Benchmark for NdS2 (P4/nmm)

Volume. Calculations give 21.66 Å³/atom with r2SCAN. Experiment gives 21.65 Å³/atom (diffraction).